Calculated properties

| formula | symmetry | system | experiment | theory | result |
|---|---|---|---|---|---|
| ThCoBC | P4/nmm | (110) surface, no spin | - | r2SCAN | WF 3.01 eV |
| La4Os6O19 (lanthanum osmium oxide) | I23, No. 197 | - | volume = 12.78 Å³/atom (diffraction) | r2SCAN | volume 12.8 Å3/atom |
| Na2Mg3Br8 (sodium magnesium bromide) | R-3m, No. 166 | - | - | r2SCAN | crystallographic density Dx 3.43 g/cm^3; energy above the lowest-energy combination of other phases 16 meV per atom; crystal binding energy relative to isolated atoms 3.11 eV/atom |
| SrO3 (strontium oxide) | Aea2, No. 41 | - | - | r2SCAN (on a learned potential's structures, which DFT didn't relax again where its forces were small, with any size correction from that potential's own relaxations) | 3D migration barrier of interstitial H 0.517 eV |
| Al4 F3 Ge2 H1 O9 | Pc, No. 7 | - | - | HSE06 | computed smallest valence-to-conduction band separation at the same k-point 6.29 eV |
| Sc3SnO | P4/mbm | - | - | r2SCAN+rVV10 | G 52 GPa; Young's modulus E 135 GPa |
| RbIn3O5 (rubidium indium oxide) | Pnma, No. 62 | - | - | r2SCAN | crystallographic density Dx 6.19 g/cm^3; energy above the lowest-energy combination of other phases -4 meV per atom; crystal binding energy relative to isolated atoms 4.27 eV/atom |
| Ba3Mo2O9 (barium molybdenum oxide) | R-3c, No. 167 | - | - | derived from HSE06, and from the study of self-trapping (r2SCAN, with the carrier's self-interaction removed), with any spin-orbit correction | computed band gap (including any spin-orbit correction) minus the self-trapped electron level depth 2.86 eV |